With vdW-DF, we obtain for TiSi$_{2}$C$_{2}$Sn (No. 156) (at 2 GPa) (remark: doubtful) a degree of spin polarisation around E$_{F}$ of 25.29 %.

With DFT (PBEsol), we obtain for NiFeLi$_{2}$O$_{4}$ (No. 119) (+1.6% (110) biaxial strain, out-of-plane dimension fixed) a degree of spin polarisation around E$_{F}$ of -42.19 %, a maximum atom-resolved spin moment of 2.920 μB, a strain energy per atom of 2.722 meV atom⁻¹ and an average in-plane stress (tensile positive) of 4.337 GPa.

When Mn3Ga (I4/mmm) is measured, the ordered moment is 3 μB (powder, for Mn, neutron diffraction). With WC, we obtain for Mn3Ga (Pm-3n) (remark: not the ground state) a degree of spin polarisation around E$_{F}$ of 34.07 % and a maximum atom-resolved spin moment of 0.432 μB.

With WC, we obtain for MoLa$_{2}$N$_{2}$O$_{2}$ (No. 187) (at 6 GPa) (remark: doubtful) a degree of spin polarisation around E$_{F}$ of -17.91 %.

With DFT (PBE), we obtain for ZnVO2S (P4/mmm) (remark: doubtful) a degree of spin polarisation around E$_{F}$ of 56.39 %.

Calculations on Mn$_{2}$PAs (No. 31) (-1.5% isotropic strain within the (001) plane) with DFT (PBEsol) yield a degree of spin polarisation around E$_{F}$ of -48.73 %, a maximum atom-resolved spin moment of 1.459 μB, a strain energy per atom of 5.520 meV atom⁻¹ and an average in-plane stress (tensile positive) of -4.827 GPa.

In the lab, MnS2 (pyrite, Pa-3) shows an ordered moment of 5 μB (for Mn). Calculations on MnS$_{2}$ (No. 227) with r2SCAN meta-GGA yield a degree of spin polarisation around E$_{F}$ of 13.87 % and a maximum atom-resolved spin moment of 3.051 μB.

With DFT (PBEsol), we obtain for Co4FePt3 (I4/mmm) (+2% biaxial strain in the (001) plane) (remark: doubtful) a degree of spin polarisation around E$_{F}$ of -69.22 % and a strain energy per atom of 9.120 meV atom⁻¹.

Calculations on Co$_{2}$Fe$_{2}$N (No. 123) (at 2.5 GPa) with DFT (PBE) (remark: doubtful) yield a degree of spin polarisation around E$_{F}$ of -53.08 %.

With DFT (PBEsol), we obtain for VHfO$_{4}$ (No. 109) a degree of spin polarisation around E$_{F}$ of 93.78 % and a maximum atom-resolved spin moment of 0.990 μB.

Calculations on CoYS$_{3}$ (No. 221) with DFT (PBE) (remark: doubtful) yield a degree of spin polarisation around E$_{F}$ of -34.66 % and a maximum atom-resolved spin moment of 0.293 μB.

Calculations on Ru$_{2}$LaKO$_{6}$ (No. 123) ([100], [001] shear strain component = +6.75%) with DFT (PBE) (remark: doubtful) yield a degree of spin polarisation around E$_{F}$ of 13.45 % and a maximum atom-resolved spin moment of 0.341 μB.

Calculations on SnGa$_{2}$Co$_{6}$Mn$_{3}$ (No. 164) (uniaxial [0001] strain of -3.6%, laterally clamped) with DFT (PBEsol) (remark: doubtful: the average over energy may be far from the value at the Fermi level itself, and can even change the other way) yield a degree of spin polarisation around E$_{F}$ of 60.69 %.

With DFT (PBEsol), we obtain for CoFe (Cmmm) (+1% uniaxial strain along [001], other dimensions held) a degree of spin polarisation around E$_{F}$ of -64.15 % and a uniaxial stress (tension positive) of 3.795 GPa.

With PW91, we obtain for Bi2FeAlO6 (Fm-3m) a degree of spin polarisation around E$_{F}$ of -96.85 %.

With r2SCAN meta-GGA, we obtain for Sn$_{2}$VS$_{6}$ (No. 164) (at 1 GPa) a degree of spin polarisation around E$_{F}$ of 92.68 % and a maximum atom-resolved spin moment of 1.394 μB.

Calculations on MnNi (No. 166) with AM05 (remark: doubtful) yield a degree of spin polarisation around E$_{F}$ of -2.36 %.

Calculations on Re$_{2}$La$_{3}$O$_{10}$ (No. 12) (-0.75% isotropic strain within the (001) plane) with DFT (PBE) yield a degree of spin polarisation around E$_{F}$ of 8.35 %, a maximum atom-resolved spin moment of 0.226 μB, a strain energy per atom of 1.011 meV atom⁻¹ and an average in-plane stress (tensile positive) of -1.329 GPa.

With DFT (PBE), we obtain for Co$_{9}$LaMg$_{2}$ (No. 166) (remark: doubtful) a degree of spin polarisation around E$_{F}$ of -64.54 % and a maximum atom-resolved spin moment of 1.526 μB.

Calculations on VTi$_{3}$O$_{6}$ (No. 146) (+1.5% uniaxial strain parallel to [11$\bar{2}$0]) with DFT (PBEsol) (remark: doubtful: the average over energy may be far from the value at the Fermi level itself, and can even change the other way) yield a degree of spin polarisation around E$_{F}$ of -41.07 %.

Calculations on RhFe$_{3}$N (No. 221) with DFT-LDA yield a degree of spin polarisation around E$_{F}$ of 1.51 %, a shear modulus (VRH average) of 111.4 GPa, a VRH Young's modulus of 283.5 GPa, a second-order elastic constant C$_{11}$ of 359.1 GPa, a second-order elastic constant C$_{12}$ of 131.5 GPa and a second-order elastic constant C$_{44}$ of 109.9 GPa.

Calculations on PdMn (No. 221) with DFT (PBE) (remark: not the ground state; doubtful) yield a degree of spin polarisation around E$_{F}$ of -38.60 %.

With DFT (PBE), we obtain for a sheet of VSSe a degree of spin polarisation around E$_{F}$ of -8.84 % and a maximum atom-resolved spin moment of 0.794 μB.

Calculations on a sheet of VPBr (-1% biaxial strain in its plane) with r2SCAN meta-GGA (remark: doubtful) yield a degree of spin polarisation around E$_{F}$ of -42.33 %.